Simulation summary

In experiments on BaSe3 (P-421m), the volume is 28.15 Å³/atom (diffraction). Calculations on BaSe3 (P-421m, no. 113) with DFT (r2SCAN) yield a cell volume per atom of 29 Å3/atom.